DFT results

compound	space group	case	observed	method	hole eff. mass (directional harmonic avg.) [m_e]
half-Heusler YNiBi	-	at 4 gigapascals	YNiBi (F-43m) at ambient pressure: hole mass = 0.4 m_e (powder, 300 K, density-of-states mass from Seebeck and Hall data)	DFT-r2SCAN	0.190
rhombohedral Ga<sub>3</sub>Al<sub>4</sub>Sb<sub>7</sub>	R3m, No. 160	-	-	DFT-r2SCAN	0.133